Computed values

crystal & space group & case & theory & remark & result & lab value \\
\hline
ScZrVMn & Pmmm, no. 47 & [100]–[010] shear strain: +4.5% & PW91 & not the ground state & net moment 1.03 μB/atom & - \\
rutile titanium(IV) oxide & - & -2% (001) biaxial strain & Buckingham (force field) & without LO-TO splitting & top optical phonon 931 cm-1 & unstrained TiO2 (P42/mnm): highest zone-centre phonon = 828 cm⁻¹ (300 K, polarised Raman) \\
WTeSO$_{9}$ & P3m1, no. 156 & - & DFT (PBEsol) & doubtful & density of states within about 0.4 eV of the Fermi level 0.157 states/eV per atom & - \\
B20 CoSi & P213 & +1.5% biaxial strain in the (111) plane, other dimensions held & PET-MAD-S 1.6 (machine-learned potential) & - & lowest optical phonon at the zone centre (negative if imaginary) 172.6 cm⁻¹ & - \\
Li$_{2}$CoMn$_{3}$O$_{8}$ & R3m, no. 160 & +0.5% (0001) biaxial strain & DFT (PBEsol) & - & largest spin moment on one atom 2.389 μB; energy relative to the unstrained cell 0.457 meV/atom; mean in-plane stress, positive in tension 1.539 GPa & - \\
WSeS & Cm & +1% biaxial strain in the (001) plane & PET-OMAD-S+D3(BJ) (machine-learned potential) & - & energy relative to the unstrained cell 3.062 meV/atom; mean in-plane stress, positive in tension 2.768 GPa & - \\
Li$_{4}$Ag$_{2}$ZnSn & R3m, no. 160 & - & DFT (PBEsol) & - & energy of formation -0.30 eV/atom & - \\
SiGe & P1 & at 5 GPa & DFT (PBE) & - & longest distance from Ge to its first shell of neighbours 2.475 Å; change in volume -6.207 % & - \\
HfNbV$_{2}$Se$_{8}$ & P2/m, no. 10 & - & DFT (LDA) & doubtful: the cells may differ in a second way, such as a distortion that only some of them made, so their differences needn't come from the stated change & net moment 0.15 μB/atom & - \\
GaBAsP & R3m & +1.5% uniaxial strain along [1-100] & rev-vdW-DF2 & - & calculated band gap 0.63 eV & - \\
NbIr6Ge6 & P6/mmm & - & DFT (LDA) & doubtful: it includes the strain energy of another functional's geometry & energy of formation -0.10 eV/atom & - \\
NiMn & Amm2, no. 38 & - & DFT (PBEsol) & - & net moment 0.00 μB/atom & - \\